Simulation summary

Calculations on Ga7Te10 (R32) with HSE06 yield a theoretical largest eigenvalue gap in the neighborhood of the Fermi level of 1.623 eV and a theoretical energy gap between occupied and unoccupied states of 1.623 eV.

Calculations on a neutral B vacancy (V_B) in HgB2SnO6 (R-3) (40-atom supercell) with DD-RSH-CAM (remark: doubtful) yield a theoretical largest eigenvalue gap in the neighborhood of the Fermi level of 4.396 eV.

Calculations on anatase TiO2 with r2SCAN+SOC yield a theoretical largest eigenvalue gap in the neighborhood of the Fermi level of 2.559 eV and a theoretical energy gap between occupied and unoccupied states of 2.559 eV. Measurements on it find a band gap of 3.14 eV (anatase, powder, single-beam photoacoustic spectroscopy).

Calculations on an As dopant on a Sb site (As_Sb) in Ca2BiSbO6 (R-3) (substitution level 1/4) with HSE06 yield a theoretical largest eigenvalue gap in the neighborhood of the Fermi level of 3.282 eV and a theoretical energy gap between occupied and unoccupied states of 3.282 eV.

Calculations on LaCrF6 (Fm-3m) with HSE03 yield a theoretical largest eigenvalue gap in the neighborhood of the Fermi level of 5.464 eV, a theoretical energy gap between occupied and unoccupied states of 5.464 eV and a maximum atom-resolved spin moment of 2.581 Bohr magnetons.

With RS-DDH, we obtain for Ga substituting for Mg (6-fold site) in Mg2TiO4 (P4122) (1 in 8) a theoretical largest eigenvalue gap in the neighborhood of the Fermi level of 4.019 eV, a theoretical energy gap between occupied and unoccupied states of 0.000 eV, a net spin magnetisation per cell of 1 Bohr magnetons and a maximum atom-resolved spin moment of 0.431 Bohr magnetons.

With PBEsol, we obtain for a Rh dopant on a Ga site (Rh_Ga) in 2H-GaP (substitution level 1/18) a theoretical largest eigenvalue gap in the neighborhood of the Fermi level of 0.523 eV and a theoretical energy gap between occupied and unoccupied states of 0.000 eV. When GaP (wurtzite, P63mc) is measured, the band gap is 2.13 eV (nanostructure, 4 K).

Calculations on a neutral Al antisite on the Ga site (Al_Ga) (site 2 of 3) in ordered Ga0.75Al0.25N (R3m) (32-atom supercell) with DD-PBE0 yield a theoretical largest eigenvalue gap in the neighborhood of the Fermi level of 3.862 eV and a theoretical energy gap between occupied and unoccupied states of 3.862 eV. In experiments on Ga0.75Al0.25N (alloy), the optical gap is 4.2 eV (film, nanostructure, 10 K, approximate absorption edge, waveguide layer in GaN quantum dot heterostructure, photoluminescence excitation).